## beta-quartz SiO2
GGA-PBE results
V/N: 14.0 Å3/atom
expt.: volume = 13.23 Å³/atom (diffraction)

## B2 RuAl, (111) in-plane biaxial strain of -0.75%
AM05 results
V/N: 13.0 Å3/atom
expt.: unstrained RuAl (Pm-3m): volume = 13.39 Å³/atom (diffraction)

## ZrCoP (space group F-43m, No. 216)
GGA-PBE results
ΔE_f: -0.97 eV/atom

## SnGeO3 (space group C2/m), +0.75% biaxial strain in the (001) plane
vdW-DF-cx results
V/N: 13.5 Å3/atom

## InGa2As3 (space group Imm2, No. 44), under uniaxial strain of +1.5% in the [001] direction
SevenNet-0 (machine-learned potential) results
remark: without LO-TO splitting
highest-frequency Γ mode without LO–TO splitting: 215 1/cm

## VSSe, sheet
GGA-PBEsol results
remark: doubtful
electron work function: 5.79 eV

## In2AlAs3 (space group I-4m2, No. 119), uniaxial ε_[110] = -3%, ε_⊥ = 0
GGA-PBEsol results
frequency of the lowest Γ-point optical mode (negative values denote imaginary frequencies): 40.16 1/cm

## Sc4InN5 (space group Immm, No. 71), under uniaxial strain of -1.2% in the [001] direction
r²SCAN results
lattice constant a: 3.223 Å
b: 4.560 Å
lattice parameter c: 15.84 Å
volumetric mass density: 5.204 g cm⁻³
average distance from each atom to its closest neighbor: 2.235 Å
shortest N nearest-neighbour distance: 2.210 Å

## AuPO2 (space group R-3m, No. 166)
DFT-LDA results
remark: doubtful
D(E) averaged from about 0.2 eV below to about 0.2 eV above E_F: 0.086 states/eV per atom

## TaNb5Bi6 (space group Cm)
PET-MAD-S 1.6 (machine-learned potential) results
bulk modulus: 123 GPa

## Sn2FeNbO6 (space group P4/mmm, No. 123)
HSEsol results
max. atomic spin moment m_s: 4.233 Bohr magnetons

## Sb2O2ClBr, 2D sheet, +2.4% in-plane uniaxial strain perpendicular to the shortest lattice vector
DFT-LDA results
electron affinity (EA): 5.55 eV